Computed values

ScPb2TaO6 (Pmm2) was studied in GGA-PBEsol, where its enthalpy of formation equals -2.40 eV per atom.
Ta2Ag (P-3m1) was studied in MACE-MPA-0 (machine-learned potential), where its Voigt–Reuss–Hill shear modulus equals 36.46 GPa, its isotropic Young's modulus in the Voigt–Reuss–Hill (VRH) scheme equals 99.89 GPa, its elastic constant C11 equals 195.1 GPa, its elastic constant C12 equals 91.86 GPa, its elastic constant C13 equals 77.45 GPa and its elastic constant C33 equals 277.4 GPa.
A two-dimensional structure of dibismuth tritelluride was studied in GGA-PBEsol, where its valence band maximum below the vacuum level equals 5.40 eV.
Within MS2, zinc-blende cadmium monosulfide (F4̄3m) (remark: without LO-TO splitting) is found to have a highest-frequency Γ mode without LO–TO splitting of 232 cm⁻¹. As measured, CdS (F-43m) has a highest zone-centre phonon of 246 cm⁻¹ (film, 4.1 nm, 100 K, in situ resonant Raman).
Within GGA-PBE, rhombohedral In₃GaO₆ (R3) (sheared by +1.12% between the [0001] and [112̄0] axes) is found to have a strain energy per atom of 0.283 meV/atom and a τ_shear of 0.649 GPa.
rhombohedral LiAg₇O₄ (R3̄m) was studied in GGA-PBEsol, where its conduction-band effective mass equals 1.56 m0.
ScInN2 (C2/m) (+2.25% biaxial strain in the (001) plane) was studied in MACE-MPA-0 (machine-learned potential), where its strain energy per atom equals 13.66 meV/atom and its mean in-plane stress σ∥ (positive = tensile) equals 7.625 GPa.
orthorhombic CoMoSi₄ (Cmme) was studied in GGA-PBE, where its enthalpy of formation equals -0.22 eV per atom.
rhombohedral SnSi₃O₈ (R3m) was studied in r²SCAN, where its mh* (harmonic average over directions) equals 2.177 m0.
InBi (P4/nmm) was studied in PBE+D3(BJ) (remark: doubtful), where its average DOS within approximately ±0.2 eV of the Fermi level equals 0.295 states/eV per atom.
cubic perovskite barium lead oxide was studied in GGA-PBEsol, where its enthalpy of formation equals -1.77 eV per atom.
Within DFT-LDA, diamond cubic elemental tin is found to have a Voigt–Reuss–Hill shear modulus of 22.98 GPa, an isotropic Young's modulus in the Voigt–Reuss–Hill (VRH) scheme of 58.90 GPa, an elastic constant C11 of 66.29 GPa, an elastic constant C12 of 34.17 GPa, an elastic constant C44 of 29.23 GPa and a ν_VRH of 0.281. As measured, it has a C11 of 69.1 GPa (α (diamond cubic)), a C12 of 29.3 GPa (inelastic neutron scattering) and a C44 of 32 GPa (inelastic neutron scattering data). As measured, Sn (I41/amd) has a shear modulus of 18.4 GPa (cast) and a Young's modulus of 49.9 GPa (cast). As measured, Sn (β (white), I41/amd) has a Poisson's ratio of 0.332.
monoclinic Ca₃LaVO₆ (C2/c) was studied in r²SCAN, where its net spin moment equals 0.18 μB per atom.
Within LDA+SOC, a two-dimensional structure of LiBiBr₄ (-0.5% in-plane biaxial strain) is found to have a conduction-band effective mass of 0.46 m0.
Within GGA-PBEsol, wurtzite GaP (P63mc) (+1.5% uniaxial strain along [1-100]) is found to have a unit-cell edge length a of 3.870 Å, a c lattice constant of 6.302 Å, a theoretical density of 4.132 g/cm3, an avg. NN distance rNN of 2.355 Å, a shortest bond length from Ga to its first coordination sphere of 2.355 Å and a longest Ga bond length in the first coordination shell of 2.366 Å. As measured, GaP (P63mc) has a = 3.842, c = 6.335 Å (nanostructure, synchrotron X-ray diffraction). As measured, unstrained GaP (F-43m) has a density of 4.1297 g/cm³ (single crystal, 300 K).
Within PBE+D3(BJ), hexagonal WSSe (P6̄m2) is found to have a theoretical density of 8.783 g/cm3, an avg. NN distance rNN of 2.462 Å, a unit-cell edge length a of 3.214 Å, a c lattice constant of 24.93 Å and a mean bond length between the W site and its 6 nearest neighbours of 2.471 Å.
Within vdW-DF-cx, tetragonal KLaRu₂Se₆ (P4/mmm) is found to have an average DOS within approximately ±0.2 eV of the Fermi level of 1.109 states/eV per atom, a spin polarization P close to the Fermi level of -2.93 % and a largest atomic spin magnetic moment of 0.651 Bohr magnetons.
tetragonal CsPbIF₂ (P4/mmm) was studied in SevenNet-l3i5 (machine-learned potential), where its enthalpy of formation equals -1.97 eV per atom.
Within GGA-PBE, Mg2CdZnO4 (P4/mmm) (at 12 GPa) is found to have a calculated minimum direct band gap of 2.486 eV.
zinc-blende CdTe (F-43m) was studied in r²SCAN, where its calculated VBM–CBM gap equals 1.16 eV. When it is measured, the band gap is 1.44 eV (cubic, direct).
cubic RbLiSe (F4̄3m) was studied in r²SCAN, where its static dielectric constant κ equals 14.1.
Within GGA-PBE, rutile-type ZrO2 (P42/mnm) (-0.75% biaxial strain in the (001) plane) is found to have a strain energy per atom of 1.522 meV/atom and a mean in-plane stress σ∥ (positive = tensile) of -2.482 GPa.
Ni4SiGe (P-6m2) was studied in GGA-PBEsol, where its average DOS within approximately ±0.2 eV of the Fermi level equals 0.578 states/eV per atom.
Within SevenNet-0 (machine-learned potential), rhombohedral InAlO₃ (R3c) (+1% biaxial strain parallel to (101̄0), zero out-of-plane strain) is found to have a strain energy per atom of 2.280 meV/atom and a mean in-plane stress σ∥ (positive = tensile) of 3.402 GPa.
A two-dimensional structure of Bi₂Se₂Te was studied in MACE-MPA-0+D3(BJ) (machine-learned potential) (remark: without LO-TO splitting), where its highest-frequency Γ mode without LO–TO splitting equals 198 cm⁻¹.
Within GGA-PBEsol, CoCu (C2/m) is found to have a unit-cell edge length a of 8.204 Å, a unit-cell parameter b of 2.466 Å, a c lattice constant of 4.386 Å, a theoretical density of 9.290 g/cm3, an avg. NN distance rNN of 2.417 Å and a β angle of the conventional unit cell of 99.27 degrees.
Within GGA-PBEsol, hexagonal beryllium (P6₃/mmc) (biaxial ε∥ = -0.8%, (0001) plane) is found to have a min. optical phonon freq. at Γ (imag. as negative) of 476.0 cm⁻¹.
Within BLYP, monoclinic Ti₃CN₂ (C2/m) (remark: doubtful: it includes the strain energy of another functional's geometry) is found to have an enthalpy of formation of -1.66 eV per atom.
tetragonal MnFe₄Pd₂Ni₃ (P4mm) was studied in PET-OMat-S (machine-learned potential), where its volume per atom equals 12.3 Å³/atom.
rhombohedral Ni₃Fe (R3̄m) (+3% biaxial strain parallel to (0001), zero out-of-plane strain) was studied in EAM (force field), where its strain energy per atom equals 23.27 meV/atom and its mean in-plane stress σ∥ (positive = tensile) equals 10.25 GPa.
tetragonal Ga₂Al₂PSb₃ (P4̄m2) was studied in GGA-PBEsol, where its volume per atom equals 26.7 Å³/atom.
tetragonal MgSnTe₂ (P4/mmm) was studied in MACE-MPA-0 (machine-learned potential), where its enthalpy of formation equals -0.54 eV per atom.